When ScZnGaGe (scandium zinc gallium germanide) in Pmmm is calculated with mBEEF, the ΔEf is -0.5 eV atom⁻¹.
When Sc4ZrRh in P4/mmm is calculated with PET-OMat-S (machine-learned potential) (remark: without LO-TO splitting), the ω_max(Γ) is 260 cm^-1.
When La3ZnCd2 intermetallic in P4/mmm is calculated with PET-MAD-S 1.6 (machine-learned potential), the ΔEf is -0.4 eV atom⁻¹.
When SrI2 (strontium iodide) in P-62m (on the lattice of BaI2) is calculated with HSE, the calculated Eg is 3.9 eV.
We ran HSE12s on Ca4CuAu3Ga2 intermetallic in Cm and found that its cell volume per atom is 23 Å^3/atom.
When Cd3SSe2 in P3m1 is calculated with SOGGA, the cell volume per atom is 27 Å^3/atom.
When MoPt2 in Immm (-3% uniaxial strain along [010], other dimensions held) is calculated with HSEsol+SOC, the calculated Eg is 0.0 eV.
We ran DFT-LDA on MgCdHg2S4 (magnesium cadmium mercury sulfide) in Pm and found that its calculated min. direct gap is 0.598 eV.
We ran GGA-PBEsol on Cs3RbNa2As2 (cesium rubidium sodium arsenide) in P3m1 (on the lattice of Cs3RbNa2P2) and found that its calculated min. direct gap is 0.427 eV.
When Na4HCl2Br in P2/m is calculated with r²SCAN, the lowest ω_opt(Γ) (< 0 if imaginary) is 19.52 cm^-1, the average electronic part of the relative permittivity is 2.588 and the zero-frequency electronic refractive index (directional average) is 1.609.
When InScCu2O2Te2 in P4mm is calculated with r²SCAN (remark: without LO-TO splitting), the ω_max(Γ) is 498 cm^-1.
We ran HSE on A15 Cr3Si (-3% biaxial strain in the (111) plane, other dimensions held) (remark: without LO-TO splitting) and found that its ω_max(Γ) is 491 cm^-1.
We ran GGA-PBEsol on BeMg2ZnTe4 (beryllium magnesium zinc telluride) in P-42m and found that its ΔEf is -0.6 eV atom⁻¹.
When TiTaC (titanium tantalum carbide) in P2_1/m is calculated with r²SCAN+SOC, the ΔEf is -0.7 eV atom⁻¹.
We ran vdW-DF3-opt2 on HfZrV2Sn2 in Cmcm (remark: doubtful: it includes the strain energy of another functional's geometry) and found that its ΔEf is -0.2 eV atom⁻¹.
When CoNi2Ga in P4/mmm is calculated with GGA-PBEsol, the density of electronic states g(E) within roughly 0.2 eV on either side of the Fermi level is 1.075 states/eV per atom, the average vF is 2.078 10⁵ m/s, the spin polarization near the Fermi level is -68.85 %, the Hill-averaged shear modulus GH is 77.37 GPa, the Hill Young's modulus EH is 206.4 GPa and the single-crystal elastic constant C11 is 243.5 GPa.
When ordered Ba0.75Ca0.25O in Pm-3m is calculated with GLLB-SC, the calculated Eg is 4.7 eV.
We ran GGA-PBEsol on Zr4TiNbN6 (zirconium titanium niobium nitride) in P3m1 and found that its B0 is 282 GPa.
In the lab, Mg0.5Zn0.5O (alloy, P63mc) shows a band gap of 4.5 eV (film). When ordered Mg0.5Zn0.5O in P-4m2 is calculated with BLYP, the calculated min. direct gap is 1.995 eV.
We ran MACE-MPA-0 (machine-learned potential) on Ga2Sc2BN5 in Imm2 and found that its cell volume per atom is 11 Å^3/atom.
We ran r²SCAN on BaHSI in P6_3mc (remark: without LO-TO splitting) and found that its ω_max(Γ) is 2693 cm^-1.
We ran r²SCAN on Hf2CrN3 in Immm (+1.5% biaxial strain in the (001) plane) and found that its calculated Eg is 0.0 eV.
When CuHg3Al8 intermetallic in Pm-3m is calculated with PET-OMat-S (machine-learned potential), the ΔEf is 0.1 eV atom⁻¹.
We ran PET-MAD-S 1.6 (machine-learned potential) on PtTe2 (platinum telluride) in P-3m1 (+0.75% shear strain between [1-100] and [11-20]) (remark: without LO-TO splitting) and found that its ω_max(Γ) is 162 cm^-1.
When BaEu4Cd intermetallic in P4/mmm (on the lattice of BaEu4Y) is calculated with r²SCAN (remark: doubtful: it relaxed to a cell whose proportions differ from the given one's by over 8%; without LO-TO splitting), the ω_max(Γ) is 87 cm^-1.
We ran SevenNet-l3i5 (machine-learned potential) on TiOsIn2 intermetallic in F-43m and found that its cell volume per atom is 19 Å^3/atom.
When Ru5Cu3 in P-6m2 is calculated with PBEsol+DMFT, the maximum long-time d-shell magnetic moment in the paramagnetic phase is 0.115 μB, the largest instantaneous d-shell magnetic moment is 1.577 μB and the quasiparticle mass enhancement is 1.153.
When Ag2SiSe3 in Cmc2_1 is calculated with GGA-PBEsol, the B0 is 54 GPa.
We ran GGA-PBEsol on Hg7S3Te4 in Imm2 and found that its Hill-averaged shear modulus GH is 14.56 GPa, its Hill Young's modulus EH is 39.55 GPa, its Voigt-Reuss-Hill Poisson ratio ν_VRH is 0.358, its longitudinal wave speed cL in a polycrystal is 2.891 km s⁻¹, its transverse elastic wave velocity in the polycrystal is 1.358 km s⁻¹ and its Debye temperature ΘD from the average sound velocity is 146.1 K.
When InAl4SbAs4 in R3m (+1% biaxial strain in the (11-20) plane, other dimensions held) is calculated with TASK, the calculated min. direct gap is 1.718 eV.
We ran rSCAN on TiTaWRh intermetallic in F-43m (remark: doubtful: it includes the strain energy of another functional's geometry) and found that its ΔEf is -0.4 eV atom⁻¹.
We ran HSE06+D3(BJ) on SiS2 in Ibam (at 6 GPa) and found that its calculated Eg is 3.3 eV.